As₃BiRh₄Sr₂ (P-4m2, no. 115)
functional: DFT-r2SCAN
magnetic moment: 0.1 μB/atom

BaCa2Al (P4mm)
functional: DFT-r2SCAN
magnetic moment: 0.1 μB/atom

Ca₃IrO₆ (R-3, no. 148)
functional: DFT-r2SCAN
magnetic moment: 0.0 μB/atom

Li3Y2NpS6 (C2/m)
functional: DFT-r2SCAN
magnetic moment: 0.0 μB/atom

C₂₂H₁₈CoN₂O₁₀ (P-1, no. 2)
functional: r2SCAN+rVV10
magnetic moment: 0.1 μB/atom

Cr₈CuFe₂NiS₁₆ (R3m, no. 160)
functional: DFT-r2SCAN
magnetic moment: 0.5 μB/atom

sodium gadolinium tetrafluoride (I4₁/amd, no. 141)
functional: DFT-r2SCAN
magnetic moment: 1.2 μB/atom

Fe₂O₉Sr₃V (P-3m1, no. 164)
functional: r2SCAN+U
magnetic moment: 0.0 μB/atom

GeLa₃Si (Pmmn, no. 59)
functional: DFT-r2SCAN
magnetic moment: 0.2 μB/atom

AsSU (P4/nmm, no. 129)
functional: DFT-r2SCAN
magnetic moment: 0.9 μB/atom
experimental value: saturation moment per atom = 0.39 μB (4.2 K, spontaneous moment from easy-axis magnetisation)

AgCu₆Mo₅O₂₄V (P1, no. 1)
functional: DFT-r2SCAN
magnetic moment: 0.0 μB/atom

Eu₃Pb₁₃Rh₄ (Pm-3n, no. 223)
functional: DFT-r2SCAN
magnetic moment: 0.3 μB/atom